DFT results

[PBEsol] barium calcium tungsten oxide in I4/m, #87, biaxially strained by -1.2% in the (110) plane: volume = 14 Å³ per atom [experimental value: unstrained Ba2CaWO6 (I4/m): volume = 14.76 Å³/atom (diffraction)]
[PBEsol] HfOsSi in P-62m, +2.4% uniaxial strain along [11-20] (remark: doubtful: the average over energy may be far from the value at the Fermi level itself, and can even change the other way): density of states within about 0.2 eV of the Fermi level = 0.449 states/eV per atom
[PBEsol] ordered Ge2.5Si0.5N4 in I-4, #82: mean electron effective mass = 0.25 electron masses
[PBE] TiNb5W2C4 in Pm, #6, [001] axis strained by +1.6%, remaining dimensions unchanged: calculated band gap = 0.0 eV